DFT results

With PBEsol, we obtain for monoclinic ordered In0.75Al0.25P (space group Cm, monoclinic) a volume of 24.0 Å3/atom.

With PW91, we obtain for trigonal Sn5Si (space group P-3m1, trigonal) a volume of 33.9 Å3/atom.

Experiment gives GeO2 (P3221) a volume of 13.53 Å³/atom (diffraction). With MACE-MPA-0 (machine-learned potential), we obtain for α-quartz GeO2 (space group P3221, trigonal) a volume of 14.4 Å3/atom.

Experiment gives CdS (F-43m) a volume of 24.81 Å³/atom (diffraction). With PBEsol, we obtain for rock salt CdS a volume of 19.8 Å3/atom.

Calculations on orthorhombic TaW (space group Imma, orthorhombic) with EAM (force field) yield a volume of 16.8 Å3/atom.

With r²SCAN, we obtain for Cd4ZnSe5 (space group I-4m2) a volume of 27.6 Å3/atom.

Measurements on AuBr (P42/ncm) find a volume of 28.02 Å³/atom (diffraction). Calculations on tetragonal AuBr (space group P42/ncm, tetragonal) with SevenNet-0+D3(BJ) (machine-learned potential) yield a volume of 27.2 Å3/atom.

Calculations on WMo2 (space group Fmmm) (+3% uniaxial strain along [001]) with PBEsol yield a volume of 15.6 Å3/atom.

With PBEsol, we obtain for monoclinic ordered Ge0.5Si0.5O2 (space group C2, monoclinic) a volume of 15.6 Å3/atom.

As measured, ZnS (P63mc) has a volume of 19.81 Å³/atom (4-layer polytype, diffraction). Calculations on 4H-ZnS (space group P63mc, hexagonal) (started as P63mc) with Stillinger-Weber (force field) yield a volume of 19.7 Å3/atom.

With PBE, we obtain for SnGeSi (space group P3m1) (+2.4% uniaxial strain along [0001]) a volume of 27.0 Å3/atom.

In experiments on TbFe6Ge6 (Cmcm), the volume is 14.19 Å³/atom (diffraction). Calculations on orthorhombic TbFe6Ge6 (space group Cmcm, orthorhombic) with PBE yield a volume of 14.2 Å3/atom.

Calculations on rhombohedral La2Ag4ZnAl (space group R-3m, rhombohedral) with PBE yield a volume of 22.8 Å3/atom.

With PBEsol, we obtain for CoAl3 (space group Pm-3m) a volume of 13.3 Å3/atom.

Calculations on tetragonal WAl4 (space group I4/m, tetragonal) with SevenNet-0 (machine-learned potential) yield a volume of 15.2 Å3/atom.

When Nb (Im-3m) is measured, the volume is 17.98 Å³/atom (diffraction). Calculations on Nb (space group Im-3m) with PBEsol yield a volume of 17.4 Å3/atom.

Calculations on trigonal Cr2WMoN4 (space group P3m1, trigonal) (-1.2% biaxial strain in the (0001) plane) with PET-OMat-S (machine-learned potential) yield a volume of 9.1 Å3/atom.

Calculations on In4PAsSb2 (space group Cm) (+1% biaxial strain in the (001) plane) with MACE-MPA-0 (machine-learned potential) yield a volume of 32.3 Å3/atom.

With PET-OMat-S (machine-learned potential), we obtain for monoclinic IrCoAl2 (space group P21, monoclinic) a volume of 13.3 Å3/atom.

Calculations on orthorhombic NbOTe (space group Cmmm, orthorhombic) with PBE yield a volume of 18.9 Å3/atom.

Measurements on Nb3Si (Pm-3m) find a volume of 18.79 Å³/atom (diffraction). With r²SCAN, we obtain for A15 Nb3Si (space group Pm-3n, cubic) a volume of 16.5 Å3/atom.

With PW91, we obtain for orthorhombic W3Nb (space group Cmmm, orthorhombic) a volume of 16.6 Å3/atom.

Calculations on rhombohedral PtCo3SiS2 (space group R-3m, rhombohedral) with PBEsol yield a volume of 13.1 Å3/atom.

With r²SCAN, we obtain for monoclinic TiTa2NbN4 (space group P2/m, monoclinic) (at 6 GPa) a volume of 10.3 Å3/atom.